Simulation summary

| Crystal | Symmetry | System | Functional | Volume [Å³ per atom] | expt. |
|---|---|---|---|---|---|
| ytterbium(III) sulfide | Ia-3, No. 206 | - | DFT-r2SCAN | 25 | Yb2S3 (R-3c): volume 23.80 Å³/atom (293 K, diffraction) |
| In5Pt | I4/mcm, No. 140 | spin-restricted | r2SCAN+rVV10 | 23 | - |
| Ba4Nd2Cu6O13 | Pmmm | - | DFT-r2SCAN | 14 | - |
| CrW7 | Im-3m, No. 229 | - | DFT-r2SCAN | 15 | - |
| Al2MgSe4 | I-4, No. 82 | - | r2SCAN+rVV10 | 25 | - |
| In3CuCa2 | Cm, No. 8 | - | DFT-r2SCAN | 25 | - |
| Co2Fe | P4/mmm, No. 123 | - | DFT-r2SCAN | 11 | - |
| tetragonal strontium nickel tungstate | - | - | DFT-r2SCAN | 12 | volume 12.22 Å³/atom (diffraction) |
| palladium sulfite | P2_1/m, No. 11 | - | vdW-DF3-opt2 | 14 | - |
| SbAsSe3 | Pnma | - | r2SCAN+rVV10 | 26 | - |
| Th3AsN3 | R3m | - | DFT-r2SCAN | 20 | - |
| CuPtMg4 | I422, No. 97 | - | DFT-r2SCAN | 18 | - |